Calculated properties

LDA run on MgZn₂As₂P₄ in No. 111, neutral antisite arsenic on the magnesium sublattice (As_Mg), pure-element reservoirs, 36-atom supercell finished: defect formation enthalpy ΔH_f = 1.62 eV
r2SCAN run on TiTaRu₄Al₂ in No. 166, (112̄0) surface, 6.4 Å thin film finished: DOS within ~0.2 eV of E_F = 0.584 states/eV per atom
HSE06@PBE run on CsRbI2 in P4/mmm finished: calculated width of the largest electronic gap close to E_F = 4.478 eV, calculated HOMO-LUMO gap = 4.478 eV
r2SCAN run on alpha-quartz silica, (0001) surface, 14.7 Å thin film finished: VBM depth below vacuum = 8.76 eV [measured: SiO2 (amorphous): ionisation energy = 9.4 eV]
PBE+SOC run on YP in Fm-3m, (001) surface, 16.8 Å film finished: DOS within ~0.2 eV of E_F = 0.093 states/eV per atom
PBEsol run on Hf₅ScFeSb₂ in No. 38 finished: average distance from Hf to its 2 nearest neighbors = 2.736 Å
PBEsol run on L10 NiFe in P4/mmm, (110) surface, 10.5 Å film finished: net magnetization = 1.68 μB per atom
PW91 run on TiSi in Cmmm, (010) surface, 16.5 Å film finished: DOS within ~0.2 eV of E_F = 0.637 states/eV per atom
PBEsol+D3(BJ) run on AlGaTe2, Pb substituting for Ga in a sheet, 20% Pb finished: VBM depth below vacuum = 4.24 eV
PET-OMat-S (machine-learned potential) run on GaAl2PAs2 in Imm2, (010) surface, 6.0 Å film finished: γ_surf = 0.77 J m-2
optB88-vdW run on HfSn₃Se₈ in No. 164, ultrathin sheet, 2-layer stack finished: VBM depth below vacuum = 6.19 eV
PBEsol run on PtNi₂ in No. 71, (100) surface, 6.7 Å thin film finished: net magnetization = 0.63 μB per atom
PBEsol run on zirconium disulfide in No. 14, (010) surface, 12.7 Å thin film finished: VBM depth below vacuum = 4.14 eV [measured: ZrS2 (P-3m1): ionisation energy = 6.9 eV (single crystal, (001) face, photoemission threshold)]
PET-MAD-S 1.6 (machine-learned potential) run on CuRh₃ in No. 221 finished: polycrystalline shear wave velocity = 2.756 km/s, Debye temperature (elastic) = 387.6 K
WC run on NbTaMo₂ in No. 225, (110) surface, 4.5 Å thin film (remark: doubtful: it includes the strain energy of another functional's geometry) finished: γ_surf = 2.91 J m-2
PBE run on Hg₂PBr in No. 160, neutral mercury vacancy defect (Vac_Hg) (3-fold site), 28-atom simulation cell finished: DOS within ~0.4 eV of E_F = 0.196 states/eV per atom